Calculated properties

Al7As4Sb3 in R3m, Si substituting for Al (site 6 of 7), 1 in 21 by DFT-PBEsol -> cell length a 4.173 angstrom, lattice parameter c 71.09 angstrom, mean dopant–neighbour distance over the 4 closest atoms 2.462 angstrom, relative change in mean atomic volume -0.217 %
ordered InSe0.75S0.25 in P3m1 by PBE+D3(BJ) -> cell length a 4.000 angstrom, lattice parameter c 16.45 angstrom
LiFeP in P4/nmm, Cu substituting for Li, 25% Cu by DFT-r2SCAN -> cell length a 3.650 angstrom, lattice parameter c 5.666 angstrom, mean dopant–neighbour distance over the 9 closest atoms 2.684 angstrom, relative change in mean atomic volume -4.081 %
Ge5SiN8 in R-3m by DFT-PBEsol -> cell length a 5.779 angstrom, lattice parameter c 14.13 angstrom
RuZr, (110) surface slab, thickness: approx. 11 Å by DFT-PBEsol -> cell length a 3.229 angstrom, lattice parameter b 4.567 angstrom, average nearest-neighbour interatomic distance 2.734 angstrom, height difference Δz between the highest and lowest atoms 9.206 angstrom
K2PtC2 in P-3m1 by DFT-r2SCAN -> cell length a 5.134 angstrom, lattice parameter c 5.198 angstrom, density 4.162 g cm⁻³, average nearest-neighbour interatomic distance 2.103 angstrom, minimum nearest-neighbour distance 1.267 angstrom [lab value: a = 5.123 Å (298 K, neutron powder diffraction)]
MgSeO4 in Cmcm by DFT-PBE -> cell length a 5.500 angstrom, lattice parameter b 8.342 angstrom, lattice parameter c 6.674 angstrom, density 3.628 g cm⁻³, average nearest-neighbour interatomic distance 1.729 angstrom, average nearest-neighbor distance around Mg (CN = 6) 2.135 angstrom
HfSiSe in P4/nmm, biaxially strained by -1% in the (001) plane by DFT-PBEsol -> cell length a 3.552 angstrom, lattice parameter c 8.315 angstrom [lab value: unstrained HfSiSe (P4/nmm): a = 3.63, c = 8.32 Å (diffraction)]
HfSn3O8 in Cmmm by DFT-PBE -> cell length a 6.823 angstrom, lattice parameter b 6.846 angstrom, lattice parameter c 6.478 angstrom
CaZnO2 in P3m1, Y substituting for Ca (site 1 of 3), 1 in 12 by DFT-PBEsol -> cell length a 3.592 angstrom, lattice parameter c 15.46 angstrom, mean dopant–neighbour distance over the 4 closest atoms 2.134 angstrom, relative change in mean atomic volume 0.132 %
CoMgCr4O8 in F-43m by DFT-r2SCAN (remark: not the ground state) -> cell length a 8.357 angstrom
TaNbWSi6 in P2, germanium substituting for silicon (Ge_Si) (next to 1 Nb, 9 Si, 1 Ta and 3 W), 1/24 substitution by DFT-PBEsol -> cell length a 4.709 angstrom, lattice parameter b 6.530 angstrom, lattice parameter c 4.737 angstrom, mean dopant–neighbour distance over the 14 closest atoms 2.835 angstrom, relative change in mean atomic volume 0.468 %
Ga3PAs2 in P3m1 by DFT-PBEsol -> cell length a 3.949 angstrom, lattice parameter c 9.673 angstrom, density 4.956 g cm⁻³, average nearest-neighbour interatomic distance 2.400 angstrom, minimum nearest-neighbour distance 2.356 angstrom
Rh2As in Fm-3m, antimony substituting for arsenic (Sb_As), 1/8 substitution by DFT-r2SCAN -> cell length a 5.735 angstrom, mean dopant–neighbour distance over the 8 closest atoms 2.565 angstrom, relative change in mean atomic volume 2.085 %
Bi2RuFeO6 in R3, cobalt substituting for ruthenium (Co_Ru), 1/4 substitution by DFT-PBE (remark: not the ground state) -> cell length a 5.652 angstrom, lattice parameter c 14.01 angstrom, mean dopant–neighbour distance over the 6 closest atoms 2.131 angstrom, relative change in mean atomic volume 0.689 %
Ti3HfCN3 in R3m by DFT-PBE -> cell length a 3.086 angstrom, lattice parameter c 30.05 angstrom, density 7.561 g cm⁻³, average nearest-neighbour interatomic distance 2.160 angstrom, minimum nearest-neighbour distance 2.136 angstrom
K2GeF6 in P-3m1 by DFT-PBEsol -> cell length a 5.624 angstrom, lattice parameter c 4.645 angstrom, density 3.456 g cm⁻³, average nearest-neighbour interatomic distance 2.045 angstrom, minimum nearest-neighbour distance 1.818 angstrom [lab value: a = 5.62, c = 4.65 Å (Debye-Scherrer X-ray powder diffraction), density = 3.32 g/cm³]
MoN in P6_3/mmc by DFT (LDA) -> cell length a 2.818 angstrom, lattice parameter c 11.23 angstrom, density 9.459 g cm⁻³, average nearest-neighbour interatomic distance 2.134 angstrom, minimum nearest-neighbour distance 2.119 angstrom [lab value: MoN (hexagonal): density = 9.18 g/cm³ (theoretical (full) density)]
Zn3InAlO6 in R3m, chlorine substituting for oxygen (Cl_O) (site 3 of 6), with 4.17% chlorine by DFT-PBEsol -> cell length a 3.262 angstrom, lattice parameter c 42.38 angstrom, mean dopant–neighbour distance over the 4 closest atoms 2.345 angstrom, relative change in mean atomic volume 3.005 %
rutile GeO2 in P4_2/mnm by DFT-PBEsol -> cell length a 4.426 angstrom, lattice parameter c 2.887 angstrom [lab value: a = 4.396, c = 2.863 Å (tetragonal)]
InGaAl2O6 in R3, tin substituting for gallium (Sn_Ga), 1/4 substitution by DFT-PBE -> cell length a 5.094 angstrom, lattice parameter c 13.93 angstrom, mean dopant–neighbour distance over the 6 closest atoms 2.197 angstrom, relative change in mean atomic volume 3.025 %
NaTl-type LiCd in Fd-3m by DFT-PBEsol -> cell length a 6.594 angstrom, density 5.530 g cm⁻³, average nearest-neighbour interatomic distance 2.855 angstrom, minimum nearest-neighbour distance 2.855 angstrom [lab value: a = 6.687 Å (B32 (NaTl type))]
Lu2PBi in R-3m by DFT-PBEsol -> cell length a 4.010 angstrom, lattice parameter c 20.77 angstrom, density 10.16 g cm⁻³, average nearest-neighbour interatomic distance 2.823 angstrom, minimum nearest-neighbour distance 2.748 angstrom
LaY2LuO6 in P3m1, magnesium substituting for lutetium (Mg_Lu), 1/4 substitution by DFT-PBEsol -> cell length a 3.694 angstrom, lattice parameter c 11.60 angstrom, mean dopant–neighbour distance over the 7 closest atoms 2.417 angstrom, relative change in mean atomic volume -0.253 %
Hf2Zr2CN3 in R3m by DFT-PBE -> cell length a 3.251 angstrom, lattice parameter c 31.84 angstrom
zinc-blende AlAs in F-43m by DFT-PBE -> cell length a 5.734 angstrom, density 3.591 g cm⁻³, average nearest-neighbour interatomic distance 2.483 angstrom, minimum nearest-neighbour distance 2.483 angstrom [lab value: a = 5.66 Å (cubic, single crystal, 300 K), density = 3.76 g/cm³ (zincblende, calculated from lattice parameter)]
HfZrN2 in P-3m1 by DFT-r2SCAN -> cell length a 3.160 angstrom, lattice parameter c 10.90 angstrom
InGa4AlAs6 in P3m1, S substituting for As (site 5 of 6), 4.17% S by DFT-PBEsol -> cell length a 4.069 angstrom, lattice parameter c 19.99 angstrom, mean dopant–neighbour distance over the 4 closest atoms 2.512 angstrom, relative change in mean atomic volume 0.381 %
SnSi2Ge3 in P3m1 by DFT-PBE -> cell length a 4.107 angstrom, lattice parameter c 10.09 angstrom
WO3 in P-42_1m, nitrogen substituting for oxygen (N_O) (next to 1 W), with 4.17% nitrogen by DFT-r2SCAN -> cell length a 7.603 angstrom, lattice parameter c 3.903 angstrom, mean dopant–nearest-neighbour distance 1.843 angstrom, relative change in mean atomic volume 0.565 %
Fe, (111) surface slab, thickness: approx. 8 Å by DFT-PBEsol (remark: doubtful) -> cell length a 2.407 angstrom, average nearest-neighbour interatomic distance 2.333 angstrom, height difference Δz between the highest and lowest atoms 5.772 angstrom
ordered Ge0.25Si0.75O2 in C2/m by DFT-PBE -> cell length a 8.601 angstrom, lattice parameter b 5.518 angstrom, lattice parameter c 4.312 angstrom